Calculated properties

- SrHOBr in #12: DFT-HSE06 calculated smallest direct gap 5.684 eV
- C$_4$H$_{20}$Cl$_6$Ir$_2$O$_6$ in #2, under uniaxial strain of -3% in the [100] direction: HSE12 calculated smallest direct gap 4.279 eV
- BaHfBi$_2$O$_8$ in #12: DFT (LDA) calculated smallest direct gap 0.627 eV
- Cd$_5$MgSe$_4$Te$_2$ in #156: PBE0 calculated smallest direct gap 1.710 eV
- chalcopyrite silver thiogallate, biaxially strained by +1.6% in the (100) plane: DFT-HSE06 calculated smallest direct gap 2.226 eV, hole mass (harmonic mean over directions) 0.567 m_e, energy relative to the unstrained cell 2.171 meV/atom, mean in-plane stress, positive in tension 1.063 GPa [measured: unstrained AgGaS2 (I-42d): band gap = 2.62 eV (298 K)]
- Bi3SbS2Te4 in R3m, -3.6% biaxial strain in the (0001) plane: PBEsol+D3(BJ) calculated smallest direct gap 0.916 eV
- RhBiSe in P213, at 3 GPa: DFT-HSE06 calculated smallest direct gap 1.087 eV, median energy of the optical transitions 2.925 eV
- C$_{26}$H$_{16}$O$_2$ in #14, biaxially strained by +1% in the (010) plane: r2SCAN+D3(BJ)-ATM (remark: doubtful: the cell isn't fully relaxed) calculated smallest direct gap 2.021 eV
- SiSb$_4$S$_7$ in #164: DFT-HSE06 calculated smallest direct gap 0.729 eV
- C$_{14}$H$_8$Se$_2$ in #14, biaxially strained by -1% in the (100) plane: rVV10 calculated smallest direct gap 2.245 eV
- ordered Cd$_{0.75}$Zn$_{0.25}$S in #166, at p = 8 GPa: DFT-HSE06 calculated smallest direct gap 1.143 eV, median energy of the optical transitions 5.947 eV
- RbYCl2Br2 in R3m: HSE06@PBE calculated smallest direct gap 5.666 eV
- C4Cl6 in R-3m, at 4.5 GPa: HSE06+D3 calculated smallest direct gap 5.371 eV, hole mass (harmonic mean over directions) 1.222 m_e
- C$_2$H$_6$Cl$_5$SeTa in #36, biaxially strained by -1% in the (001) plane: SG4 calculated smallest direct gap 2.256 eV
- Ga$_2$AlP$_3$ in #8, ordering with Cm symmetry, 50% of pairs unlike: DFT-r2SCAN calculated smallest direct gap 1.867 eV
- CaCdOS in #186, in the unit cell of CaZnOS: DFT-HSE06 calculated smallest direct gap 3.286 eV
- silicon disulfide in #14: r2SCAN+rVV10 calculated smallest direct gap 3.432 eV
- CuBSeS in #81: DFT-HSE06 calculated smallest direct gap 2.608 eV
- ZnCd$_3$STe$_3$ in #156: DFT-HSE06 calculated smallest direct gap 0.889 eV
- B$_7$Bi$_3$As$_2$Sb$_2$ in #160: DFT-HSE06 calculated smallest direct gap 0.855 eV
- MgLa$_2$SnO$_6$ in #148: GW (G0W0@HSE06) calculated smallest direct gap 6.858 eV
- delafossite ScCuO$_2$ in #166: DFT-HSE06 calculated smallest direct gap 3.713 eV [measured: optical gap = 3.88 eV (3-layer polytype, powder, UV-vis absorption spectra)]
- coronene in #14, at p = 4 GPa: M06-2X calculated smallest direct gap 5.079 eV [measured: C24H12 (P21/c): optical gap = 2.8 eV (film, 100 nm, electron energy-loss spectroscopy)]
- RbTe in Pbam, +1.6% uniaxial strain along [100]: HSE06@PBE calculated smallest direct gap 1.709 eV